DFT results

Task: estimate the r2SCAN+D3(BJ) result for SiSSe (space group Ima2) (at 2 GPa).
Answer: calculated bandgap energy 2.26 eV

Q: What does mBEEF give for GeS$_2$ (germanium disulfide) (space group P4$_1$2$_1$2)?
A: The calculated bandgap energy is 2.38 eV.
Experimentally, GeS2 (amorphous) has an optical gap of 3.15 eV.

Task: estimate the HSE06 result for Pb$_4$CdSTe$_4$ (space group R3m) (+1.2% shear strain between [11-20] and [1-100]).
Answer: calculated bandgap energy 0.94 eV

Q: What does LDA give for LaSeF (space group P-6m2)?
A: The calculated bandgap energy is 1.11 eV.
Experiment gives LaSeF (P4/nmm) a band gap of 2.3 eV (powder, diffuse reflectance).

Task: estimate the r2SCAN result for SrZnOTe (space group P63mc) (+0.75% biaxial strain in the (10-10) plane).
Answer: calculated bandgap energy 2.38 eV

Task: estimate the GW (G0W0@HSE06) result for ordered Sc$_{0.25}$Al$_{0.75}$N (space group Amm2) (+2% biaxial strain in the (010) plane, other dimensions held).
Answer: calculated bandgap energy 4.49 eV

Task: estimate the optB86b-vdW result for SrMgZn$_2$HF$_7$ (space group Amm2).
Answer: calculated bandgap energy 3.67 eV

Task: estimate the HSE06 result for Y$_3$ZnCd$_2$In$_6$ (space group C2/m).
Answer: calculated bandgap energy 0.00 eV

Task: estimate the HSE06 result for ordered Ta$_{0.25}$Nb$_{0.75}$As$_{0.5}$P$_{0.5}$ (space group Cm).
Answer: calculated bandgap energy 0.00 eV

Q: What does HSE06 give for CsCl-type IrGa (space group Pm-3m)?
A: The calculated bandgap energy is 0.00 eV.

Task: estimate the HSE03+SOC result for scheelite-type barium tungstate (space group I4$_1$/a) (at 4.5 GPa).
Answer: calculated bandgap energy 6.00 eV

Task: estimate the PBEsol result for Nb$_3$S$_3$SeTe$_2$ (space group Cm).
Answer: calculated bandgap energy 0.00 eV

Q: What does HSE12s give for SrZn$_2$Bi$_2$ (space group C2/m)?
A: The calculated bandgap energy is 0.00 eV.

Q: What does DSH give for monoclinic barium metaplumbate (on the lattice of SrPbO3)?
A: The calculated bandgap energy is 3.25 eV.

Q: What does PBEsol give for PbTiO$_3$ (lead titanate) (space group Pm-3m) (on the lattice of PbWO3)?
A: The calculated bandgap energy is 1.63 eV.

Task: estimate the HSE06 result for IrAsO$_4$ (space group I4$_1$md) (remark: doubtful).
Answer: calculated bandgap energy 0.42 eV

Task: estimate the M05 result for CsSrScI$_6$ (space group P312).
Answer: calculated bandgap energy 4.70 eV

Q: What does r2SCAN give for Y$_3$Lu$_3$Ru$_4$In$_2$ (space group I4/mmm)?
A: The calculated bandgap energy is 0.00 eV.

Task: estimate the HSE03 result for Cu2Te2S (space group C2/m).
Answer: calculated bandgap energy 0.00 eV

Task: estimate the AM05 result for Sb$_4$BNAs$_4$ (space group I-4).
Answer: calculated bandgap energy 0.00 eV

Q: What does HSE06 give for KCaBiI$_6$ (space group P312) (+0.8% biaxial strain in the (0001) plane)?
A: The calculated bandgap energy is 3.65 eV.

Q: What does r2SCAN0+SOC give for Rb$_2$SrSe$_2$O$_8$ (space group R-3m)?
A: The calculated bandgap energy is 7.56 eV.

Task: estimate the HSE06 result for Sr$_3$ZnO$_4$ (space group I-42m).
Answer: calculated bandgap energy 3.60 eV

Task: estimate the r2SCAN+D3(BJ) result for ordered AuSn$_{0.5}$Ge$_{0.5}$Te$_2$ (space group Fmm2).
Answer: calculated bandgap energy 0.00 eV